{"compound": "K2NaMnF6", "space_group": "I4/mmm", "system": "-1.2% biaxial strain in the (001) plane", "method": "PBE", "volume per atom [Å³/atom]": 14.9}
{"compound": "monoclinic Nb3CN2", "space_group": "#12", "system": "under uniaxial strain of +2.4% in the [001] direction", "method": "r2SCAN", "volume per atom [Å³/atom]": 11.0}
{"compound": "orthorhombic HfTiCrN3", "space_group": "#44", "method": "PBEsol", "volume per atom [Å³/atom]": 9.8}
{"compound": "2H-Si0.5Ge0.5", "method": "LDA", "volume per atom [Å³/atom]": 20.9}
{"compound": "orthorhombic AlGa2PAs2", "space_group": "#44", "method": "PBE", "volume per atom [Å³/atom]": 22.7}
{"compound": "trigonal In6SbAs2P3", "space_group": "#157", "system": "-1% (0001) biaxial strain", "method": "PET-MAD-S 1.6 (machine-learned potential)", "volume per atom [Å³/atom]": 27.6}
{"compound": "rock-salt BaTe", "space_group": "Fm-3m", "method": "LDA", "volume per atom [Å³/atom]": 40.6, "lab value": "volume 42.62 Å³/atom (diffraction)"}
{"compound": "Al2ZnO4 spinel", "space_group": "#227", "system": "-1.5% (001) biaxial strain", "method": "revPBE", "volume per atom [Å³/atom]": 9.8, "lab value": "unstrained Al2ZnO4 (Fd-3m): volume 9.46 Å³/atom (diffraction)"}